DFT results

Q: What does LDA (VWN) give for tetragonal neodymium cuprate in I4/mmm?
A: The D(E) averaged from about 0.2 eV below to about 0.2 eV above E_F is 2.968 states/eV per atom, the electron spin polarization in an energy window around E_F is 97.53 % and the highest spin magnetic moment among all atomic sites is 2.840 μ_B.
In the lab, it shows an ordered moment of 1.3 μB (for Nd, 0.4 K, neutron diffraction).

Task: estimate the WC result for tetragonal NbWC2 in P4/mmm.
Answer: D(E) averaged from about 0.2 eV below to about 0.2 eV above E_F 0.404 states/eV per atom and ⟨v_F⟩ 8.132 10⁵ m/s

Q: What does DFT-PBEsol give for Fe5Co3Ni2 in Cmmm (+2% biaxial strain in the (001) plane)?
A: The D(E) averaged from about 0.2 eV below to about 0.2 eV above E_F is 1.030 states/eV per atom, the electron spin polarization in an energy window around E_F is -57.00 %, the highest spin magnetic moment among all atomic sites is 2.580 μ_B, the energy relative to the unstrained structure is -0.127 meV per atom and the average in-plane stress (σ_xx + σ_yy)/2 (tensile > 0) is -0.017 GPa.

Q: What does DFT-PBE give for monoclinic Si5C3 in Cm (biaxially strained by -2.4% in the (001) plane, cell otherwise fixed)?
A: The D(E) averaged from about 0.2 eV below to about 0.2 eV above E_F is 0.114 states/eV per atom.

Q: What does DFT (LDA) give for rhombohedral GaAuSTe in R3m?
A: The D(E) averaged from about 0.2 eV below to about 0.2 eV above E_F is 0.105 states/eV per atom.

Task: estimate the DFT-PBE result for tetragonal AlMnLa2O6 in P4/mmm (remark: doubtful: the average over energy may be far from the value at the Fermi level itself, and can even change the other way).
Answer: D(E) averaged from about 0.2 eV below to about 0.2 eV above E_F 0.154 states/eV per atom and electron spin polarization in an energy window around E_F -21.66 %

Task: estimate the DFT-PBEsol result for orthorhombic Ga2ZrSc in Pmmm (biaxially strained by -1% in the (001) plane).
Answer: D(E) averaged from about 0.2 eV below to about 0.2 eV above E_F 0.794 states/eV per atom, ⟨v_F⟩ 3.487 10⁵ m/s, energy relative to the unstrained structure 1.635 meV per atom and average in-plane stress (σ_xx + σ_yy)/2 (tensile > 0) -1.393 GPa

Q: What does DFT-r2SCAN give for monoclinic Al2Ga2N3As in Cm (+0.75% strain applied along the [001] axis)?
A: The D(E) averaged from about 0.2 eV below to about 0.2 eV above E_F is 0.052 states/eV per atom.